{"compound": "Ir(001) on Y2Si2O7(110) (thortveitite structure)", "method": "r2SCAN+rVV10", "interfacial spacing d [Å]": 2.06}
{"compound": "ZrTiW8", "space_group": "P4/m, No. 83", "method": "r²SCAN", "rigidity modulus [GPa]": 108, "elastic modulus [GPa]": 283}
{"compound": "Fm-3m CaS(100) on Im-3 IrP3(100)", "method": "r2SCAN+rVV10", "work per unit area to separate the interface into two free surfaces [J m-2]": 0.620, "d_min (film–substrate) [Å]": 2.23, "dipole potential step across the interface [eV]": -2.03}
{"compound": "MgHg2ZnS4", "space_group": "Pmn21", "system": "carriers: electrons", "method": "HSE06 with spin-orbit coupling where it matters, at 300 K", "electron density-of-states effective mass (HSE06) [m_e]": 0.18}
{"compound": "Re on Si(110)", "method": "r2SCAN with HSE06 band edges", "n-type SBH [eV]": 0.477, "p-type SBH [eV]": 0.642, "lab value": "Re on Si: Schottky barrier for electrons = 0.75 eV (lightly doped n-type, diode saturation current)"}
{"compound": "RbH(110) [Fm-3m]/ZrOS(110) [P2_13] heterojunction, lattice match 2", "method": "r2SCAN+rVV10 with HSE06 band edges", "valence-band edge of RbH above that of ZrOS [eV]": -0.103, "conduction-band edge of RbH above that of ZrOS [eV]": 0.317}
{"compound": "Pnma BaH2(100) on Fd-3m C(100)", "method": "r2SCAN+rVV10", "d_min (film–substrate) [Å]": 1.10}
{"compound": "LiCl(100) [Fm-3m]/CaMoO4(001) [I4_1/a] heterojunction", "method": "r2SCAN+rVV10 with HSE06 band edges", "valence-band edge of LiCl above that of CaMoO4 [eV]": 0.634, "conduction-band edge of LiCl above that of CaMoO4 [eV]": 3.71}
{"compound": "MnP-type nickel monosilicide", "method": "r²SCAN", "volume [Å3/atom]": 11.9, "lab value": "volume = 12.09 Å³/atom (diffraction)"}
{"compound": "CaZrO3(100) [Pnma] deposited on Sc2Se3(001) [Fddd]", "method": "r2SCAN+rVV10", "work per unit area to separate the interface into two free surfaces [J m-2]": 1.34, "d_min (film–substrate) [Å]": 1.92, "dipole potential step across the interface [eV]": -0.274}
{"compound": "TaS2(0001) [P6_3/mmc] deposited on V3Si(111) [Pm-3n]", "method": "r2SCAN+rVV10", "work per unit area to separate the interface into two free surfaces [J m-2]": 2.99, "d_min (film–substrate) [Å]": 2.32, "contact potential difference [eV]": 2.20}
{"compound": "TiO2(112) [I4_1/amd] deposited on TlBr(100) [Pm-3m]", "method": "r2SCAN+rVV10", "work per unit area to separate the interface into two free surfaces [J m-2]": 0.265, "d_min (film–substrate) [Å]": 2.85, "dipole potential step across the interface [eV]": 0.562}
{"compound": "Mg contact to Si(110)", "method": "r²SCAN", "interfacial energy γ [J m-2]": 0.586}
{"compound": "amorphous BeZrO3 on 4H-SiC", "method": "r²SCAN", "remark": "a learned potential made the glass", "insulator density [g/cm³]": 4.42, "optical dielectric constant of the insulator": 3.89}
{"compound": "PrB6(111) [Pm-3m] deposited on Pd3P2S8(0001) [P-3m1]", "method": "r2SCAN+rVV10", "remark": "this method failed a lab check: work of separation", "work per unit area to separate the interface into two free surfaces [J m-2]": 0.173}
{"compound": "CuAl(001) [C2/m] deposited on K2Te(110) [Fm-3m], lattice match 2", "method": "r2SCAN+rVV10", "remark": "this method failed a lab check: work of separation", "work per unit area to separate the interface into two free surfaces [J m-2]": 1.01}